Computed values

PBEsol run on cubic Be3Mn (111) surface (space group Pm-3m), d_slab = 11.2 Å finished: net magnetization = 0.1 μB per atom
PBE run on AlGaO3 (space group R-3) finished: V/N = 10 Å³/atom
LDA run on Na4SiGeO6 (space group Cm) (remark: doubtful: it includes the strain energy of another functional's geometry) finished: formation energy per atom = -2.3 eV per atom
r2SCAN run on HfZrTiN3 (space group Imm2), neutral Hf vacancy, 30-atom cell, from the pure elements finished: formation energy E_f = 2.2 eV
PET-OMat-S+D3(BJ) (machine-learned potential) run on cubic Al3GaN4 (space group Pm-3m), Ti replacing Ga, 1/4 substitution finished: substitutional energy = -2.2 eV
HSE06 run on hexagonal boron nitride (BN) (space group P-6m2) finished: calculated Eg (direct) = 5.839 eV; vs experimental value: BN (hexagonal (h-BN), P63/mmc): smallest direct gap 6.4 eV (film, 300 K, photocurrent spectroscopy)
PBE+D3(BJ) run on rhombohedral Sb2SSeTe (space group R3m) finished: lattice parameter a = 4.058 Å, c-axis length = 28.23 Å
PBEsol run on InGa2Sb2As (space group P3m1) finished: lattice parameter a = 4.316 Å, c-axis length = 10.63 Å, ρ = 5.543 g/cm³, average distance from each atom to its closest neighbor = 2.618 Å, shortest interatomic distance = 2.586 Å
PBE+D3 run on trigonal PbSi5C6 (space group P3m1) finished: calculated ε(lowest unoccupied) − ε(highest occupied) = 0.082 eV
LDA run on monoclinic NiFe (100) surface (space group C2/m), d_slab = 4.1 Å finished: calculated VBM–CBM gap = 0.0 eV
r2SCAN run on tetragonal MgZn4O5 (space group I-4m2) finished: calculated widest gap in the density of states around EF = 1.474 eV, calculated ε(lowest unoccupied) − ε(highest occupied) = 1.474 eV; vs experimental value: Zn0.8Mg0.2O (alloy, wurtzite, P63mc): optical gap 3.75 eV (film, 300 K, nominal composition, Mg fraction 0.1725 by EDX, Tauc plot of absorption)
PBEsol run on Ag4Al (space group R-3m) finished: V/N = 16 Å³/atom
PBEsol run on monoclinic hafnia (010) surface (space group P21/c), d_slab = 5.2 Å finished: ionization energy = 3.9 eV
r2SCAN run on trigonal ScGe2SbTe5 (space group P3m1), neutral Sc-on-Sb antisite, vs. pure elements, 36 atoms/cell (remark: doubtful: it includes the strain energy of another functional's geometry) finished: formation energy E_f = -3.1 eV
PBE run on L10 CoPt (space group P4/mmm), (110) surface, 3.8 Å film (remark: doubtful: it includes the strain energy of another functional's geometry) finished: surface energy = 2.3 J/m²
PBE run on Zr4Al2CS (space group P-3m1), P substituting for C, 1 in 4 (remark: doubtful: it includes the strain energy of another functional's geometry) finished: substitutional energy = -0.3 eV
PBE+U run on monoclinic Li2FeCoO4 (010) surface (space group C2/m), d_slab = 5.6 Å finished: highest spin moment of any atom = 4.050 μ_B
r2SCAN run on 3R-CaSi2 (space group R-3m) finished: lattice parameter a = 3.837 Å, c-axis length = 15.84 Å, ρ = 2.373 g/cm³, average distance from each atom to its closest neighbor = 2.641 Å, average nearest-neighbor distance around Si (CN = 3) = 2.413 Å; vs experimental value: a = 3.825, c = 15.882 Å (3-layer polytype, powder X-ray diffraction); CaSi2 (C12, R-3m): density 2.5 g/cm³
PBE run on rhombohedral Ti2CN (11-20) surface (space group R-3m), d_slab = 7.6 Å finished: average distance from each atom to its closest neighbor = 2.061 Å, film thickness (nucleus to nucleus) = 6.120 Å, shortest interatomic distance = 1.999 Å
RPBE+D3 run on monoclinic In6As5Sb (010) surface (space group Cm), d_slab = 6.5 Å finished: conduction band minimum below the vacuum level = 4.3 eV
r2SCAN+rVV10 run on Zr2SSe3 (space group Cm), neutral Zr vacancy (next to 2 S and 4 Se), 36-atom cell, from the pure elements (remark: doubtful: it includes the strain energy of another functional's geometry) finished: formation energy E_f = 8.4 eV
LDA run on hexagonal tungsten disulphide (WS2) (space group P63/mmc), 2D sheet, N = 3 layers finished: ionization energy = 5.4 eV; vs experimental value: WS2 (R3m): ionisation energy 5.74 eV (film, 1 layer)
LDA run on SnSi2O6 (space group C2), In substituting for Sn, 1 in 4 (remark: doubtful: it includes the strain energy of another functional's geometry) finished: substitutional energy = 2.1 eV
vdW-DF-cx run on rhombohedral Al4C2Si (11-20) surface (space group R-3m), d_slab = 8.9 Å (remark: doubtful: it includes the strain energy of another functional's geometry) finished: surface energy = 1.5 J/m²